DFT results

DFT-r2SCAN gives half-Heusler TiPtSn (F-43m) a volume of 19.7 Å3/atom. When it is measured, the volume is 19.48 Å³/atom (diffraction). DFT-PBEsol gives ZrGe₂N₄ (R3m) (-1.5% uniaxial strain parallel to [0001]) an E(ε) − E(0) of 1.970 meV per atom and a uniaxial stress (tension positive) of -3.456 GPa. DFT-PBEsol gives VSi₅C₆ (P4̄m2) (at 10 gigapascals) a cell parameter a of 3.047 Å, a c-axis lattice parameter of 13.01 Å, a ρ of 3.622 g/cm³, an avg. NN distance rNN of 1.863 Å, a shortest V–X distance (X in the first shell) of 1.905 Å and a longest V–neighbour distance in the first coordination sphere of 1.905 Å. DFT-PBEsol gives Ge₂BiSbTe₅ (Cm) (biaxially strained by +0.8% in the (001) plane) a volume of 30.8 Å3/atom. PET-OMat-S+D3(BJ) (machine-learned potential) gives CrI₂ (P2₁) (biaxially strained by +1.5% in the (010) plane) an E(ε) − E(0) of 2.484 meV per atom and an average in-plane stress (σxx + σyy)/2 (tensile > 0) of 0.827 GPa. DFT-PBE predicts that Ba2ZrPbO6 (P4/mmm) has a cell parameter a of 4.294 Å, a c-axis lattice parameter of 8.550 Å, a ρ of 7.047 g/cm³, an avg. NN distance rNN of 2.301 Å, a shortest Zr–X distance (X in the first shell) of 2.081 Å and a longest Zr–neighbour distance in the first coordination sphere of 2.147 Å. DFT-PBE predicts that Ta₂WCo₉ (R3m) (under uniaxial strain of +1.5% in the [0001] direction, other dimensions fixed) has a computed band gap of 0.00 eV. DFT-PBE predicts that BaSrTi₂O₆ (Cm) has a volume of 12.9 Å3/atom. mBJ gives Lu₂ScAlO₆ (I4/m) (at 8 gigapascals) a computed band gap of 5.56 eV. MACE-MPA-0 (machine-learned potential) gives Co₂AlSi₂ (P3̄m1) a formation energy from the elements of -0.54 eV atom⁻¹. DFT-PBEsol gives InAlAsSb (Pmm2) (biaxially strained by -0.5% in the (001) plane) an E(ε) − E(0) of 0.326 meV per atom and an average in-plane stress (σxx + σyy)/2 (tensile > 0) of -0.384 GPa. MACE-MPA-0+D3(BJ) (machine-learned potential) gives vacancy-ordered double perovskite Cs₂HfCl₆ a volume of 31.7 Å3/atom. PET-OMat-S (machine-learned potential) predicts that Ni2PBr (P-4m2) has an incompressibility of 69 GPa. PET-OMat-S (machine-learned potential) predicts that Mg2Pb (Fm-3m) (-3% uniaxial strain along [001]) has a lowest zone-center optical phonon frequency (negative if imaginary) of 162.9 cm^-1. DFT-PBE gives Mg₇MnAs₄ (P4̄2m) a density of states N(E) averaged over approximately EF ± 0.4 eV of 0.491 states/eV per atom, a spin polarisation in the vicinity of the Fermi level of -26.23 % and a largest local magnetic moment (spin contribution) of 3.379 Bohr magnetons. DFT-PBE gives L12 TiPd₃ (Pm3̄m) a ρ of 10.10 g/cm³, an avg. NN distance rNN of 2.774 Å, a cell parameter a of 3.923 Å and a mean distance d_avg of the 12 nearest atoms from the Pd site of 2.774 Å. In experiments on it, a = 3.82 Å (diffraction).